Simulation summary

Formula, Space group, Method, Average volume per atom [A^3/atom], experiment
Tl2Hg4Rh3, "I4/mcm, no. 140", r²SCAN, 21.4, -
Rh3CeSi2, "Imma, no. 74", r²SCAN, 16.2, -
TcV2Si, "Ama2, no. 40", r²SCAN, 12.9, -
NbTi2N2, "Immm, no. 71", r²SCAN, 11.7, -
AlVFe2, "P4/mmm, no. 123", GGA-PBEsol, 11.2, -
MnCr2WB4, "Imm2, no. 44", GGA-PBE, 8.9, -
GaFe3Zr2, "R-3m, no. 166", GGA-PBE, 14.9, -
ZrNBr (zirconium nitride bromide), "P213, no. 198", r²SCAN+rVV10, 17.1, ZrNBr (Pmmn): volume = 21.37 Å³/atom (diffraction)